DFT results

## PrNi2B2C (I4/mmm)
phonons alone in r2SCAN, at 300 K results
electron λ_mfp (300 K, r2SCAN, any SOC correction applied): 7.9 nm
intrinsic (phonon-limited) resistivity ρ at 300 K: 16.40 uOhm cm
experiment: resistivity = 33 μΩ cm (single crystal, in the basal plane, 295 K, dc four-probe)

## Zr6NiSb2 (P-62m)
the Boltzmann equation for a metal (on r2SCAN's electron-phonon coupling, with PBEsol's spin-orbit correction) results
electron λ_mfp (300 K, r2SCAN, any SOC correction applied): 3.6 nm
intrinsic (phonon-limited) resistivity ρ_e-ph at T = 300 K (r²SCAN plus SOC correction, if any): 56.00 uOhm cm
r2SCAN square-wire resistivity ρ (w = 8 nm, T = 300 K, any SOC correction included): 28.0 uOhm cm
Drude relaxation time at 300 K: 9.2 fs
resistivity anisotropy ρ_max/ρ_min (r2SCAN, with any spin-orbit correction): 6.95
phonon-limited resistivity at 300 K along the most conductive direction (r2SCAN, with any spin-orbit correction): 24.03 uOhm cm

## CrSi2-type HfSn2
the Boltzmann equation for a metal (on r2SCAN's electron-phonon coupling, with PBEsol's spin-orbit correction) results
electron λ_mfp (300 K, r2SCAN, any SOC correction applied): 8.6 nm
intrinsic (phonon-limited) resistivity ρ_e-ph at T = 300 K (r²SCAN plus SOC correction, if any): 20.82 uOhm cm
r2SCAN square-wire resistivity ρ (w = 8 nm, T = 300 K, any SOC correction included): 36.7 uOhm cm
electron transport relaxation time τ_tr at 300 K (Drude model, r2SCAN, incl. any SOC correction): 11.1 fs
resistivity anisotropy ρ_max/ρ_min (r2SCAN, with any spin-orbit correction): 1.13
phonon-limited resistivity at 300 K along the most conductive direction (r2SCAN, with any spin-orbit correction): 20.00 uOhm cm

## ruthenium tetraboride (RuB4) (Pmmn)
phonons alone in r2SCAN, at 300 K results
electron λ_mfp (300 K, r2SCAN, any SOC correction applied): 22.4 nm
intrinsic (phonon-limited) resistivity ρ_e-ph at T = 300 K (r²SCAN plus SOC correction, if any): 24.26 uOhm cm

## Sc4TaN5 (Immm)
the Boltzmann equation for a metal (on r2SCAN's electron-phonon coupling, with PBEsol's spin-orbit correction) results
electron λ_mfp (300 K, r2SCAN, any SOC correction applied): 5.1 nm
intrinsic (phonon-limited) resistivity ρ_e-ph at T = 300 K (r²SCAN plus SOC correction, if any): 48.06 uOhm cm
r2SCAN square-wire resistivity ρ (w = 8 nm, T = 300 K, any SOC correction included): 37.7 uOhm cm
electron transport relaxation time τ_tr at 300 K (Drude model, r2SCAN, incl. any SOC correction): 5.1 fs
resistivity anisotropy ρ_max/ρ_min: 3.72
lowest principal resistivity ρ_min at 300 K (phonon scattering only): 30.86 uOhm cm

## HfCuSn (P63mc)
the Boltzmann equation for a metal (on r2SCAN's electron-phonon coupling, with PBEsol's spin-orbit correction) results
electron λ_mfp (300 K, r2SCAN, any SOC correction applied): 7.6 nm
intrinsic (phonon-limited) resistivity ρ_e-ph at T = 300 K (r²SCAN plus SOC correction, if any): 34.97 uOhm cm
r2SCAN square-wire resistivity ρ (w = 8 nm, T = 300 K, any SOC correction included): 28.5 uOhm cm
electron transport relaxation time τ_tr at 300 K (Drude model, r2SCAN, incl. any SOC correction): 15.3 fs
resistivity anisotropy ρ_max/ρ_min: 3.75
lowest principal resistivity ρ_min at 300 K (phonon scattering only): 17.87 uOhm cm

## InTi4N3 (P63/mmc)
phonons alone in r2SCAN, at 300 K results
electron λ_mfp (300 K, r2SCAN, any SOC correction applied): 8.2 nm
intrinsic (phonon-limited) resistivity ρ_e-ph at T = 300 K (r²SCAN plus SOC correction, if any): 64.51 uOhm cm

## Ca2SnGe2 (P4/mbm)
the Boltzmann equation for a metal (on r2SCAN's electron-phonon coupling, with PBEsol's spin-orbit correction) results
electron λ_mfp (300 K, r2SCAN, any SOC correction applied): 5.3 nm
intrinsic (phonon-limited) resistivity ρ at 300 K: 41.09 uOhm cm
r2SCAN square-wire resistivity ρ (w = 8 nm, T = 300 K, any SOC correction included): 53.1 uOhm cm
electron transport relaxation time τ_tr at 300 K (Drude model, r2SCAN, incl. any SOC correction): 7.2 fs
resistivity anisotropy ρ_max/ρ_min (r2SCAN, with any spin-orbit correction): 1.50
phonon-limited resistivity at 300 K along the most conductive direction (r2SCAN, with any spin-orbit correction): 36.55 uOhm cm

## ordered Hf0.5Ti1.5N (Amm2)
the Boltzmann equation for a metal (on r2SCAN's electron-phonon coupling, with PBEsol's spin-orbit correction) results
electron λ_mfp (300 K, r2SCAN, any SOC correction applied): 5.1 nm
intrinsic (phonon-limited) resistivity ρ_e-ph at T = 300 K (r²SCAN plus SOC correction, if any): 28.81 uOhm cm
r2SCAN square-wire resistivity ρ (w = 8 nm, T = 300 K, any SOC correction included): 21.1 uOhm cm
electron transport relaxation time τ_tr at 300 K (Drude model, r2SCAN, incl. any SOC correction): 12.0 fs
resistivity anisotropy ρ_max/ρ_min: 3.36
lowest principal resistivity ρ_min at 300 K (phonon scattering only): 15.64 uOhm cm

## Sr2PtCu (P21/m)
the Boltzmann equation for a metal (on r2SCAN's electron-phonon coupling, with PBEsol's spin-orbit correction) results
electron λ_mfp (300 K, r2SCAN, any SOC correction applied): 17.1 nm
intrinsic (phonon-limited) resistivity ρ_e-ph at T = 300 K (r²SCAN plus SOC correction, if any): 17.17 uOhm cm
r2SCAN square-wire resistivity ρ (w = 8 nm, T = 300 K, any SOC correction included): 22.0 uOhm cm
electron transport relaxation time τ_tr at 300 K (Drude model, r2SCAN, incl. any SOC correction): 27.6 fs
resistivity anisotropy ρ_max/ρ_min (r2SCAN, with any spin-orbit correction): 3.36
phonon-limited resistivity at 300 K along the most conductive direction (r2SCAN, with any spin-orbit correction): 10.47 uOhm cm

## Hf2GaN (P63/mmc)
the Boltzmann equation for a metal (on r2SCAN's electron-phonon coupling, with PBEsol's spin-orbit correction) results
electron λ_mfp (300 K, r2SCAN, any SOC correction applied): 7.2 nm
intrinsic (phonon-limited) resistivity ρ at 300 K: 25.96 uOhm cm
r2SCAN square-wire resistivity ρ (w = 8 nm, T = 300 K, any SOC correction included): 39.7 uOhm cm
electron transport relaxation time τ_tr at 300 K (Drude model, r2SCAN, incl. any SOC correction): 11.0 fs
resistivity anisotropy ρ_max/ρ_min (r2SCAN, with any spin-orbit correction): 1.63
phonon-limited resistivity at 300 K along the most conductive direction (r2SCAN, with any spin-orbit correction): 22.62 uOhm cm

## YOs2SiC (Cmcm)
the Boltzmann equation for a metal (on r2SCAN's electron-phonon coupling, with PBEsol's spin-orbit correction) results
electron λ_mfp (300 K, r2SCAN, any SOC correction applied): 3.9 nm
intrinsic (phonon-limited) resistivity ρ at 300 K: 50.70 uOhm cm
r2SCAN square-wire resistivity ρ (w = 8 nm, T = 300 K, any SOC correction included): 42.0 uOhm cm
electron transport relaxation time τ_tr at 300 K (Drude model, r2SCAN, incl. any SOC correction): 9.6 fs
resistivity anisotropy ρ_max/ρ_min (r2SCAN, with any spin-orbit correction): 3.03
phonon-limited resistivity at 300 K along the most conductive direction (r2SCAN, with any spin-orbit correction): 32.47 uOhm cm

## Sc6SeS5 (C2/m)
phonons alone in r2SCAN, at 300 K results
electron λ_mfp (300 K, r2SCAN, any SOC correction applied): 3.3 nm
intrinsic (phonon-limited) resistivity ρ at 300 K: 45.01 uOhm cm

## Sm4Ni3Rh (Pmm2)
phonons alone in r2SCAN, at 300 K results
electron λ_mfp (300 K, r2SCAN, any SOC correction applied): 4.2 nm
intrinsic (phonon-limited) resistivity ρ_e-ph at T = 300 K (r²SCAN plus SOC correction, if any): 35.05 uOhm cm

## PtSn4 (Ccce)
the Boltzmann equation for a metal (on r2SCAN's electron-phonon coupling, with PBEsol's spin-orbit correction) results
electron λ_mfp (300 K, r2SCAN, any SOC correction applied): 8.9 nm
intrinsic (phonon-limited) resistivity ρ at 300 K: 35.48 uOhm cm
r2SCAN square-wire resistivity ρ (w = 8 nm, T = 300 K, any SOC correction included): 55.9 uOhm cm
electron transport relaxation time τ_tr at 300 K (Drude model, r2SCAN, incl. any SOC correction): 12.3 fs
resistivity anisotropy ρ_max/ρ_min (r2SCAN, with any spin-orbit correction): 1.24
phonon-limited resistivity at 300 K along the most conductive direction (r2SCAN, with any spin-orbit correction): 32.67 uOhm cm
experiment: resistivity = 42 μΩ cm (orthorhombic PtSn4 type, single crystal, 295 K, electrical transport)

## TiTa2Mo (Immm)
the Boltzmann equation for a metal (on r2SCAN's electron-phonon coupling, with PBEsol's spin-orbit correction) results
electron λ_mfp (300 K, r2SCAN, any SOC correction applied): 3.5 nm
intrinsic (phonon-limited) resistivity ρ_e-ph at T = 300 K (r²SCAN plus SOC correction, if any): 24.05 uOhm cm
r2SCAN square-wire resistivity ρ (w = 8 nm, T = 300 K, any SOC correction included): 21.1 uOhm cm
electron transport relaxation time τ_tr at 300 K (Drude model, r2SCAN, incl. any SOC correction): 6.9 fs
resistivity anisotropy ρ_max/ρ_min (r2SCAN, with any spin-orbit correction): 2.39
phonon-limited resistivity at 300 K along the most conductive direction (r2SCAN, with any spin-orbit correction): 16.16 uOhm cm

## Sc3AsSe2 (Immm)
phonons alone in r2SCAN, at 300 K results
electron λ_mfp (300 K, r2SCAN, any SOC correction applied): 5.8 nm
intrinsic (phonon-limited) resistivity ρ_e-ph at T = 300 K (r²SCAN plus SOC correction, if any): 24.89 uOhm cm

## Li3Pd2Ga3 (R3m)
phonons alone in r2SCAN, at 300 K results
electron λ_mfp (300 K, r2SCAN, any SOC correction applied): 8.8 nm
intrinsic (phonon-limited) resistivity ρ at 300 K: 12.05 uOhm cm

## ScPtGe (Pnma)
the Boltzmann equation for a metal (on r2SCAN's electron-phonon coupling, with PBEsol's spin-orbit correction) results
electron λ_mfp (300 K, r2SCAN, any SOC correction applied): 5.6 nm
intrinsic (phonon-limited) resistivity ρ_e-ph at T = 300 K (r²SCAN plus SOC correction, if any): 38.67 uOhm cm
r2SCAN square-wire resistivity ρ (w = 8 nm, T = 300 K, any SOC correction included): 35.0 uOhm cm
electron transport relaxation time τ_tr at 300 K (Drude model, r2SCAN, incl. any SOC correction): 9.6 fs
resistivity anisotropy ρ_max/ρ_min (r2SCAN, with any spin-orbit correction): 2.48
phonon-limited resistivity at 300 K along the most conductive direction (r2SCAN, with any spin-orbit correction): 23.72 uOhm cm

## Ni2N (P4/mmm)
phonons alone in r2SCAN, at 300 K results
electron λ_mfp (300 K, r2SCAN, any SOC correction applied): 2.6 nm
intrinsic (phonon-limited) resistivity ρ_e-ph at T = 300 K (r²SCAN plus SOC correction, if any): 33.89 uOhm cm

## Lu2BC2 (I4/mmm)
the Boltzmann equation for a metal (on r2SCAN's electron-phonon coupling, with PBEsol's spin-orbit correction) results
electron λ_mfp (300 K, r2SCAN, any SOC correction applied): 7.1 nm
intrinsic (phonon-limited) resistivity ρ_e-ph at T = 300 K (r²SCAN plus SOC correction, if any): 22.52 uOhm cm
electron transport relaxation time τ_tr at 300 K (Drude model, r2SCAN, incl. any SOC correction): 12.8 fs
resistivity anisotropy ρ_max/ρ_min: 3.12
lowest principal resistivity ρ_min at 300 K (phonon scattering only): 12.32 uOhm cm

## Zr6CoSb2 (P-62m)
the Boltzmann equation for a metal (on r2SCAN's electron-phonon coupling, with PBEsol's spin-orbit correction) results
electron λ_mfp (300 K, r2SCAN, any SOC correction applied): 3.3 nm
intrinsic (phonon-limited) resistivity ρ_e-ph at T = 300 K (r²SCAN plus SOC correction, if any): 58.80 uOhm cm
r2SCAN square-wire resistivity ρ (w = 8 nm, T = 300 K, any SOC correction included): 31.2 uOhm cm
Drude relaxation time at 300 K: 8.18 fs
resistivity anisotropy ρ_max/ρ_min (r2SCAN, with any spin-orbit correction): 5.10
phonon-limited resistivity at 300 K along the most conductive direction (r2SCAN, with any spin-orbit correction): 27.28 uOhm cm

## Sc3PtZn2 (P-3m1)
the Boltzmann equation for a metal (on r2SCAN's electron-phonon coupling, with PBEsol's spin-orbit correction) results
electron λ_mfp (300 K, r2SCAN, any SOC correction applied): 3.1 nm
intrinsic (phonon-limited) resistivity ρ at 300 K: 50.16 uOhm cm
r2SCAN square-wire resistivity ρ (w = 8 nm, T = 300 K, any SOC correction included): 61.8 uOhm cm
electron transport relaxation time τ_tr at 300 K (Drude model, r2SCAN, incl. any SOC correction): 6.6 fs
resistivity anisotropy ρ_max/ρ_min (r2SCAN, with any spin-orbit correction): 1.39
phonon-limited resistivity at 300 K along the most conductive direction (r2SCAN, with any spin-orbit correction): 45.46 uOhm cm

## Sr2Pd6As5 (I4/mmm)
phonons alone in r2SCAN, at 300 K results
electron λ_mfp (300 K, r2SCAN, any SOC correction applied): 3.1 nm
intrinsic (phonon-limited) resistivity ρ at 300 K: 51.79 uOhm cm

## Ti2InN MAX phase
phonons alone in r2SCAN, at 300 K results
electron λ_mfp (300 K, r2SCAN, any SOC correction applied): 6.5 nm
intrinsic (phonon-limited) resistivity ρ at 300 K: 33.76 uOhm cm

## Li3YMg4 (P4/mmm)
phonons alone in r2SCAN, at 300 K results
electron λ_mfp (300 K, r2SCAN, any SOC correction applied): 9.0 nm
intrinsic (phonon-limited) resistivity ρ_e-ph at T = 300 K (r²SCAN plus SOC correction, if any): 16.47 uOhm cm

## V3B2 (P4/mbm)
phonons alone in r2SCAN, at 300 K results
electron λ_mfp (300 K, r2SCAN, any SOC correction applied): 15.5 nm
intrinsic (phonon-limited) resistivity ρ_e-ph at T = 300 K (r²SCAN plus SOC correction, if any): 9.70 uOhm cm

## RhZn4 (I4/m)
phonons alone in r2SCAN, at 300 K results
electron λ_mfp (300 K, r2SCAN, any SOC correction applied): 7.5 nm
intrinsic (phonon-limited) resistivity ρ_e-ph at T = 300 K (r²SCAN plus SOC correction, if any): 16.12 uOhm cm

## Mg3Ir2P2 (Cmcm)
the Boltzmann equation for a metal (on r2SCAN's electron-phonon coupling, with PBEsol's spin-orbit correction) results
electron λ_mfp (300 K, r2SCAN, any SOC correction applied): 5.1 nm
intrinsic (phonon-limited) resistivity ρ at 300 K: 103.47 uOhm cm
r2SCAN square-wire resistivity ρ (w = 8 nm, T = 300 K, any SOC correction included): 76.6 uOhm cm
electron transport relaxation time τ_tr at 300 K (Drude model, r2SCAN, incl. any SOC correction): 12.6 fs
resistivity anisotropy ρ_max/ρ_min (r2SCAN, with any spin-orbit correction): 3.88
phonon-limited resistivity at 300 K along the most conductive direction (r2SCAN, with any spin-orbit correction): 56.93 uOhm cm

## LiSc2Pt2 (Immm)
the Boltzmann equation for a metal (on r2SCAN's electron-phonon coupling, with PBEsol's spin-orbit correction) results
electron λ_mfp (300 K, r2SCAN, any SOC correction applied): 7.5 nm
intrinsic (phonon-limited) resistivity ρ at 300 K: 31.28 uOhm cm
r2SCAN square-wire resistivity ρ (w = 8 nm, T = 300 K, any SOC correction included): 24.3 uOhm cm
electron transport relaxation time τ_tr at 300 K (Drude model, r2SCAN, incl. any SOC correction): 16.4 fs
resistivity anisotropy ρ_max/ρ_min (r2SCAN, with any spin-orbit correction): 3.14
phonon-limited resistivity at 300 K along the most conductive direction (r2SCAN, with any spin-orbit correction): 17.07 uOhm cm

## Ti2Ge (P-62m)
phonons alone in r2SCAN, at 300 K results
electron λ_mfp (300 K, r2SCAN, any SOC correction applied): 6.8 nm
intrinsic (phonon-limited) resistivity ρ at 300 K: 35.87 uOhm cm

## Ti3C2N (Immm)
phonons alone in r2SCAN, at 300 K results
electron λ_mfp (300 K, r2SCAN, any SOC correction applied): 9.1 nm
intrinsic (phonon-limited) resistivity ρ at 300 K: 13.25 uOhm cm